Pb2MgWO6 (space group Fm-3m); r2SCAN meta-GGA; cell volume per atom 13 Å³ per atom [experiment: Pb2MgWO6 (Pnma): volume = 12.88 Å³/atom (diffraction)]